Calculated properties

## β-InSe (P63/mmc)
SevenNet-0+D3(BJ) (machine-learned potential) results
volume per atom: 30 A^3/atom

## CdScS2Cl (P2/m)
r²SCAN results
hole effective mass m_h* harmonically averaged over directions: 1.091 m₀

## Mg2ZnO3 (P-3m1), (0001) biaxial strain, ε = -1.6%
HSE06@PBE results
computed energy gap: 5.1 eV

## WMo2C3 (P-6m2)
GGA-PBEsol results
B_0: 385 GPa

## SnWO5 (Amm2)
GGA-PBEsol results
volume per atom: 14 A^3/atom

## CaCd2S3 (Cmmm)
PET-MAD-S 1.6 (machine-learned potential) results
volume per atom: 24 A^3/atom

## Ga5Al3Se6S2 (P3m1), -1% biaxial strain in the (0001) plane
HSE06@PBE results
computed energy gap: 1.7 eV

## monoclinic silver orthovanadate
LDA results
computed direct band gap: 1.067 eV

## barium ferroniobate (P4/mmm), +1.5% biaxial strain in (001), no Poisson relaxation
GGA-PBEsol results
magnetic moment per atom: 0.4 μ_B/atom

## Mo2Re2S7Se (P3m1)
r2SCAN+rVV10 results
near-Fermi-level density of states (DOS, window half-width ≈ 0.4 eV): 0.393 states/eV per atom

## HfTa2NbN4 (P-6m2), P-6m2 ordering, 20% unlike pairs
GGA-PBEsol results
computed energy gap: 0.0 eV

## SnGeSiN4 (Pm)
HSE06@PBE results
computed direct band gap: 3.101 eV

## Li2GeMoO6 (R-3), applied [11-20]–[1-100] shear of +4.5%
GGA-PBEsol results
computed direct band gap: 2.504 eV

## ordered Si0.5Ge0.5 (Cm), (001) biaxial strain, ε = +1.6%
GGA-PBE results
E_strained − E_unstrained: 6.079 meV/atom
average in-plane stress (tensile positive): 2.708 GPa

## MoCr3O8 (P2/m)
GGA-PBEsol results
volume per atom: 10 A^3/atom

## HfMo2C2Si (P3m1), cell parameters taken from HfTa2C2Si
GGA-PBE results
near-Fermi-level density of states (DOS, window half-width ≈ 0.2 eV): 0.830 states/eV per atom

## TiCrB3 (Cmcm)
SevenNet-0 (machine-learned potential) results
formation energy: -0.7 eV atom⁻¹

## manganese diselenide (Pa-3), (001) biaxial strain, ε = +3%
r2SCAN+rVV10 results
remark: not the ground state
magnetic moment per atom: 1.0 μ_B/atom
experiment: MnSe2 (P-3m1): saturation moment per atom = 1.3 μB (monolayer, film, approximate, MBE-grown on GaSe-seeded GaAs)

## RbAsF6 (R-3), at 3 GPa
GGA-PBE results
computed direct band gap: 5.163 eV

## CsSnI2Br (P4/mmm), P4/mmm configuration
GGA-PBEsol results
unit cell dimension a: 6.149 Å
c-axis lattice parameter: 5.737 Å
volumetric mass density: 4.481 g/cc
average distance from each atom to its closest neighbor: 3.218 Å

## HfSn3Se8 (I-42m)
HSE06 results
computed energy gap: 0.0 eV

## In5GaAl2N6Sb2 (Pm)
PET-MAD-S 1.6 (machine-learned potential) results
formation energy: -0.4 eV atom⁻¹

## In2GaAl3P6 (Cm)
LDA results
hole effective mass m_h* harmonically averaged over directions: 0.336 m₀

## chromic anhydride (Ama2), (010) biaxial strain, ε = -0.8%
PBE+D3(BJ) results
unit cell dimension a: 5.703 Å
b lattice parameter: 8.545 Å
c-axis lattice parameter: 4.744 Å
volumetric mass density: 2.873 g/cc
average distance from each atom to its closest neighbor: 1.625 Å
smallest first-neighbour distance of chromium: 1.581 Å
experiment: CrO3 (Ama2): a = 5.743, b = 8.557, c = 4.789 Å (diffraction, on the paper's own axes); unstrained CrO3 (orthorhombic, Ama2): density = 2.81 g/cm³

## GeSSe, sheet, +3% biaxial strain in its plane
LAK results
E_strained − E_unstrained: 21.01 meV/atom
average in-plane stress (tensile positive): 2.686 N/m

## Mn3Fe3SnGe (P-6m2), at 10 GPa
LDA results
near-Fermi-level density of states (DOS, window half-width ≈ 0.2 eV): 0.933 states/eV per atom
DOS spin polarization near E_F: 6.46 %
largest local magnetic moment (spin contribution): 1.629 μB

## SnSi4C3Ge2 (R3m)
r2SCAN+rVV10 results
unit cell dimension a: 3.141 Å
c-axis lattice parameter: 52.08 Å
volumetric mass density: 4.617 g/cc
average distance from each atom to its closest neighbor: 2.077 Å

## Ca2NiGaGe2 (Pnnm)
GGA-PBE results
largest local magnetic moment (spin contribution): 0.000 μB

## ordered In0.5Ga1.5O3 (R-3), R-3 ordering, 12% unlike pairs
MACE-MPA-0 (machine-learned potential) results
formation energy: -1.9 eV atom⁻¹

## m-hafnium(IV) oxide
HSE06@PBE results
computed energy gap: 5.9 eV
experiment: band gap = 5.7 eV (monoclinic)

## Na3ClI2 (P-3m1)
SevenNet-0 (machine-learned potential) results
formation energy: -1.5 eV atom⁻¹

## ordered HgS0.6Te0.4 (R3m)
PBEsol+D3(BJ) results
remark: doubtful: it includes the strain energy of another functional's geometry
formation energy: -0.1 eV atom⁻¹